## CuAu-I GaAlAs2
r2SCAN+rVV10 results
volume: 23 Å³ per atom

## rocksalt ZnO, under biaxial strain of -2% in the (110) plane
GGA-PBE results
volume: 10 Å³ per atom
expt.: unstrained ZnO (P63mc): volume = 11.80 Å³/atom (diffraction)

## CdSnSe2 (P4mm, no. 99)
rev-vdW-DF2 results
volume: 27 Å³ per atom

## Ni2PdIn3 (Cmmm, no. 65), P = 3 GPa
PET-OMAD-S (machine-learned potential) results
volume: 17 Å³ per atom

## HgCdC2O6 (R-3, no. 148)
MACE-MPA-0 (machine-learned potential) results
volume: 12 Å³ per atom

## Ge5SiN8 (I-4)
PET-OMAD-S+D3(BJ) (machine-learned potential) results
volume: 11 Å³ per atom

## MnRhCd2 (Fm-3m), at 3 GPa
GGA-PBE results
volume: 17 Å³ per atom

## Li2NbBiO6 (R-3), -0.75% uniaxial strain along [0001]
PET-OMAD-S+D3(BJ) (machine-learned potential) results
volume: 11 Å³ per atom

## Pt2GeSi (P4/mmm), at 8 GPa
revTPSS results
volume: 14 Å³ per atom

## NaTlH4N2 (Pm, no. 6), P = 3 GPa
PET-OMat-S (machine-learned potential) results
volume: 11 Å³ per atom

## Ga3Zn (Pm-3m)
PET-OMat-S (machine-learned potential) results
volume: 18 Å³ per atom

## Pb10S9Se (C2/m, no. 12)
PET-OMAD-S (machine-learned potential) results
volume: 26 Å³ per atom